Computed values

## Zr$_{3}$S$_{2}$Se$_{4}$ in R3, -2% uniaxial deformation along [0001]
r2SCAN+D3(BJ) results
theoretical smallest direct gap: 1.368 eV

## BaPbWO6 in P312
hybrid DFT (HSE06) results
theoretical smallest direct gap: 2.687 eV

## SnCaTe$_{2}$ in P4/mmm
hybrid DFT (HSE06) results
theoretical smallest direct gap: 0.654 eV

## LaC$_{3}$O$_{6}$H$_{3}$ in R3m, same cell size and shape as LuC$_{3}$O$_{6}$H$_{3}$
DD-RSH-CAM results
theoretical smallest direct gap: 8.288 eV

## ordered Al$_{0.75}$Ga$_{0.25}$P$_{0.5}$As$_{0.5}$ in Amm2, +0.8% uniaxial deformation along [100]
r2SCAN+D3(BJ) results
theoretical smallest direct gap: 1.740 eV

## ordered Mg$_{0.25}$Zn$_{0.75}$S$_{0.5}$Te$_{0.5}$ in C2, +0.8% uniaxial deformation along [100]
GW (G0W0 from r2SCAN) results
theoretical smallest direct gap: 2.976 eV

## Al$_{2}$Cs$_{2}$P$_{2}$S in C2/m
DFT (LDA) results
theoretical smallest direct gap: 1.966 eV

## ZnLiKSe$_{2}$ in I-4m2
DFT (LDA) results
theoretical smallest direct gap: 1.853 eV

## ZrAs$_{2}$O$_{6}$F$_{2}$ in P-3m1, at 6 GPa
r2SCAN0 results
theoretical smallest direct gap: 6.842 eV

## SnSi$_{2}$ in I-4m2, at 6 GPa
HSE12 results
theoretical smallest direct gap: 0.936 eV

## AgNa$_{2}$P in Cmcm
GW (G0W0 from r2SCAN) results
theoretical smallest direct gap: 1.205 eV

## ZnAgRbS$_{2}$ in C2/c, same cell size and shape as RbNaZnS$_{2}$
MS0 results
theoretical smallest direct gap: 1.458 eV
experiment: unstrained ZnAgRbS2 (alloy, I4/mmm): band gap = 2.05 eV (UV-vis diffuse reflectance)

## MoAgLiO$_{4}$ in I-4
hybrid DFT (HSE06) results
theoretical smallest direct gap: 4.619 eV

## Mg2CdZnO4 in P-4m2, at 4 GPa
hybrid DFT (HSE06) results
theoretical smallest direct gap: 2.987 eV

## BTe in Fmm2
PBEsol+D3(BJ) results
theoretical smallest direct gap: 2.181 eV

## In3AlAs4 in P-43m
HISS results
theoretical smallest direct gap: 1.343 eV

## Al$_{2}$ScYN$_{4}$ in P2/m
mBEEF results
theoretical smallest direct gap: 1.226 eV

## MgZn3Te4 in P-4m2
DD-r2SCANH results
theoretical smallest direct gap: 2.778 eV
experiment: MgZn3Te4 (alloy, F-43m): band gap = 2.4 eV (UV-vis-NIR transmittance)

## Li$_{2}$SrSiSSe$_{3}$ in Cm
hybrid DFT (HSE06) results
theoretical smallest direct gap: 3.012 eV
m$_{h}$* (harmonic average over directions): 0.653 m_0

## Sc2InGaN4 in P3m1, +0.8% uniaxial strain along [0001]
DFT (PBEsol) results
theoretical smallest direct gap: 1.398 eV

## thortveitite-type In2Ge2O7 in C2/m, +1.5% biaxial strain in the (001) plane, other dimensions held
hybrid DFT (HSE06) results
theoretical smallest direct gap: 3.618 eV
experiment: unstrained In2Ge2O7 (C2/m): band gap = 4.43 eV

## GaRb$_{2}$H$_{5}$ in I4mm, same cell size and shape as Rb$_{2}$AuH$_{5}$
hybrid DFT (HSE06) results
theoretical smallest direct gap: 2.150 eV

## AlAgO$_{2}$ in P6$_{3}$/mmc, ε$_{biax}$ = +1.5% in the (11-20) plane
hybrid DFT (HSE06) results
theoretical smallest direct gap: 3.789 eV

## BaSrGe2O6 in Fm-3m
hybrid DFT (HSE06) results
theoretical smallest direct gap: 1.514 eV